Calculated properties

1. mercury tungsten fluoride HgWF₆ (R3̄m): PBEsol formation energy -2.27 eV per atom
2. InAl₄N₂As₃ (I4̄m2): HSE06 (remark: without LO-TO splitting) highest zone-center phonon 555 cm⁻¹
3. zirconium molybdenum silicide ZrMoSi (P6̄2m): PBEsol (remark: without LO-TO splitting) highest zone-center phonon 407 cm⁻¹
4. ZnSiO₃ (zinc metasilicate) (Ibam), +1% uniaxial strain parallel to [001]: DD-r2SCANH calculated band gap 7.72 eV
5. ordered Hg₀.₅Cd₀.₅S₀.₅Te₀.₅ (R3m): SevenNet-0 (machine-learned potential) lowest optical phonon at the zone centre (negative if imaginary) 24.07 cm⁻¹
6. Zn-Ga-Mg compound Zn₂GaMg (Pmma), +2% uniaxial strain parallel to [001]: HSE06 calculated band gap 0.00 eV
7. TaCo2Al (Fm-3m), -2% biaxial strain in the (110) plane: r2SCAN density of states within about 0.2 eV of the Fermi level 0.201 states/eV per atom, mean Fermi velocity 4.817 10⁵ m/s, spin polarisation near the Fermi level 100 %, largest spin moment on one atom 1.135 μB; vs experiment: unstrained TaCo2Al (Fm-3m): ordered moment 0.75 μB (for Co)
8. BiO₂ (bismuth tetroxide) (C2/c), (100) biaxial strain, ε∥ = +3%, ε⊥ = 0: PBEsol (remark: doubtful: two programs disagree under PBEsol) energy relative to the unstrained cell 15.32 meV/atom
9. nickel cobalt hafnium oxide NiCo₂HfO₆ (R3), (0001) biaxial strain, ε∥ = +2.4%, ε⊥ = 0: PBEsol mean in-plane stress, positive in tension 11.63 GPa
10. Er-Zr-Co compound ErZrCo₂ (Fm3̄m), (110)-plane biaxial strain: -1.5%: PBEsol (remark: doubtful) density of states within about 0.2 eV of the Fermi level 1.939 states/eV per atom, mean Fermi velocity 1.342 10⁵ m/s, spin polarisation near the Fermi level -65.43 %, energy relative to the unstrained cell 4.456 meV/atom
11. Pd-Cu-Au compound Pd₂Cu₃Au₃ (P2/m): PBEsol+DMFT largest lasting moment of a d shell in the paramagnet 0.022 μB, largest instantaneous moment of a d shell 0.623 μB, mass enhancement of the quasiparticles 1.018
12. LuI3 (P63/m): HSE06+D3 (remark: doubtful: the differences between the cells may be largely numerical noise or rounding) electron effective mass 0.72 electron masses
13. zirconium tin sulfide ZrSn₂S₆ (P3̄m1): rev-vdW-DF2 formation energy -0.91 eV per atom
14. δ-tantalum mononitride (Fm3̄m): HISS density of states within about 0.2 eV of the Fermi level 0.301 states/eV per atom, mean Fermi velocity 12.15 10⁵ m/s
15. Fe-Pd compound FePd₃ (I4/mmm): MACE-MPA-0 (machine-learned potential) shear modulus (Hill average) 65.76 GPa, Young's modulus (Hill average) 174.8 GPa, elastic constant C11 215.5 GPa, elastic constant C12 152.7 GPa, elastic constant C13 143.3 GPa, elastic constant C33 220.1 GPa
16. Cd3SnSeTe3 (R3m), on the lattice of Mg3SnSeTe3: r2SCAN calculated band gap 0.00 eV
17. tungsten molybdenum selenide W₂MoSe₆ (P6̄m2), (0001)-plane biaxial strain: +1.5%: SCAN electron effective mass 0.68 electron masses
18. Ti-In compound Ti₃In₅ (Cmmm): PBEsol (remark: without LO-TO splitting) highest zone-center phonon 260 cm⁻¹
19. Ti3ReSe8 (P-3m1): r2SCAN+rVV10 magnetic moment 0.07 μB per atom
20. hafnium tantalum titanium oxide Hf₂TaTiO₈ (C222): PET-OMat-S (machine-learned potential) bulk modulus 171 GPa
21. RuPd4NiSi3 (Amm2): r2SCAN (remark: without LO-TO splitting) highest zone-center phonon 385 cm⁻¹
22. Ti-Co-Au compound Ti₂CoAu (P4/mmm): v2-sregTM density of states within about 0.2 eV of the Fermi level 1.139 states/eV per atom, mean Fermi velocity 2.750 10⁵ m/s, spin polarisation near the Fermi level 25.10 %, largest spin moment on one atom 1.164 μB
23. Nb8Sn3AuC4 (Imm2), at 6 GPa: LDA density of states within about 0.4 eV of the Fermi level 0.494 states/eV per atom
24. rubidium niobium vanadium sulfide Rb₂NbVS₄ (P6̄m2): HSE06 calculated smallest direct gap 0.372 eV